Calculated properties

HSE06+D3(BJ) predicts that Zr3Pt2S7Se3 (P3m1) has a theoretical E_g (direct) of 1.333 eV.
optB88-vdW predicts that tetragonal Rb2MgBr2Cl2 (I4/mmm, No. 139) has a theoretical E_g (direct) of 4.310 eV.
B1WC gives zircon-type ScVO4 (I41/amd) (+3% biaxial strain in the (110) plane) a theoretical E_g (direct) of 3.965 eV. In the lab, unstrained ScVO4 (I41/amd) shows an optical gap of 3.49 eV (77 K, lowest band of the luminescence excitation spectrum).
HSE gives trigonal CsHgGaF6 (P312, No. 149) (+3% shear strain between [11-20] and [1-100]) a theoretical E_g (direct) of 5.169 eV, a total energy per atom referenced to zero strain of 0.587 meV atom⁻¹ and a σ_shear of 0.286 GPa.
r²SCAN gives monoclinic Cu2MgSiSSe3 (Cm, No. 8) (on the lattice of Cu2MnSiSSe3) a theoretical E_g (direct) of 1.526 eV.
r²SCAN predicts that PbSe2 (Pbcn) has a theoretical E_g (direct) of 0.482 eV.
M06 predicts that triclinic C6H16O14 (P-1, No. 2) (at 2 GPa) has a theoretical E_g (direct) of 7.983 eV.
HSE gives monoclinic In8AlGaP6Sb4 (C2, No. 5) (+3% shear strain between [100] and [010]) a theoretical E_g (direct) of 0.580 eV, a total energy per atom referenced to zero strain of 3.099 meV atom⁻¹ and a σ_shear of 1.182 GPa.
HSE gives rhombohedral TlRhS2 (R3m, No. 160) a theoretical E_g (direct) of 1.486 eV and a hole effective mass (harmonic mean over directions) of 0.806 mₑ.
GW (G0W0 from r2SCAN) gives monoclinic C13H11Br2N2Sb (Cm, No. 8) (+1.6% biaxial strain in the (001) plane, other dimensions held) a theoretical E_g (direct) of 4.361 eV.
HSE predicts that trigonal BaZnO2 (P3_121, No. 152) (+1% uniaxial strain along [0001]) has a theoretical E_g (direct) of 3.942 eV, a total energy per atom referenced to zero strain of 0.436 meV atom⁻¹ and a σ (uniaxial, tension positive) of 0.848 GPa.
DD-r2SCANH gives GaAl4N5 (I4/m) (-4.5% uniaxial strain along [100], other dimensions held) a theoretical E_g (direct) of 6.425 eV.